Calculated properties

- C3SiTa2V2 in No. 160: DFT (LDA) volume 11.1 Å³/atom
- ordered Cd0.875Mg0.125Se in No. 156: DFT-r2SCAN volume 28.6 Å³/atom
- C3Si2Sn in No. 119, +1.2% biaxial strain in the (001) plane: SCAN volume 12.2 Å³/atom
- MgN2Sn in No. 156: DFT-r2SCAN volume 14.0 Å³/atom
- YScIn4N6 in Cm: PET-OMAD-S (machine-learned potential) volume 15.6 Å³/atom
- Ba3Nb2O9Sr in No. 194, -2.25% biaxial strain in the (0001) plane: PET-OMat-S+D3(BJ) (machine-learned potential) volume 16.4 Å³/atom; vs experiment: unstrained Ba3Nb2O9Sr (P63/mmc): volume = 16.33 Å³/atom (diffraction)
- cubic Ag2O, -0.8% biaxial strain in the (001) plane: MACE-MPA-0+D3(BJ) (machine-learned potential) volume 18.0 Å³/atom; vs experiment: unstrained Ag2O (Pn-3m): volume = 17.50 Å³/atom (diffraction)
- 1T-Se2Ta in No. 164: r2SCAN+rVV10 volume 22.3 Å³/atom; vs experiment: Se2Ta (P63/mmc): volume = 21.75 Å³/atom (diffraction)
- cubic KNbO3: MACE-MPA-0 (machine-learned potential) volume 13.4 Å³/atom; vs experiment: KNbO3 (P4mm): volume = 12.98 Å³/atom (diffraction)
- As2I2MoTa in No. 8: PBE+D3(BJ) volume 22.4 Å³/atom
- OSr in No. 194, started as wurtzite: MACE-MPA-0 (machine-learned potential) volume 21.1 Å³/atom; vs experiment: OSr (Fm-3m): volume = 17.01 Å³/atom (diffraction)
- Mg2TlZn in No. 216: PBEsol+D3(BJ)-ATM volume 20.0 Å³/atom
- Co3SeSn2Te in No. 160: PET-OMat-S (machine-learned potential) volume 17.9 Å³/atom
- AsTa in No. 216: DFT-r2SCAN volume 23.9 Å³/atom
- TaVNbCN2 in Amm2: PET-OMat-S (machine-learned potential) volume 11.0 Å³/atom
- AlGaInP3 in No. 44: GFN1-xTB (tight binding) volume 23.1 Å³/atom
- CrCl2 in Pnn2: DFT-PBEsol volume 21.3 Å³/atom; vs experiment: CrCl2 (Pnnm): volume = 23.00 Å³/atom (diffraction)
- Ir6NiPt in No. 187: DFT-PBEsol volume 13.9 Å³/atom
- CdGePbS4 in No. 82, +2.4% biaxial strain in the (001) plane: DFT-PBEsol volume 27.3 Å³/atom
- zinc-blende CdTe in F-43m: DFT-PBE volume 36.2 Å³/atom; vs experiment: volume = 34.01 Å³/atom (diffraction)
- As2O7Pb2 in No. 227: DFT-PBE volume 13.0 Å³/atom
- ordered In0.6Ga0.4N in No. 8, +0.75% uniaxial strain along [010]: DFT-PBEsol volume 13.8 Å³/atom
- FeGa3 in P42/mnm: DFT-PBEsol volume 15.4 Å³/atom; vs experiment: volume = 16.07 Å³/atom (diffraction)
- ordered Mg0.25Zn0.75O in No. 8, -1% uniaxial strain along [001]: SevenNet-l3i5 (machine-learned potential) volume 12.3 Å³/atom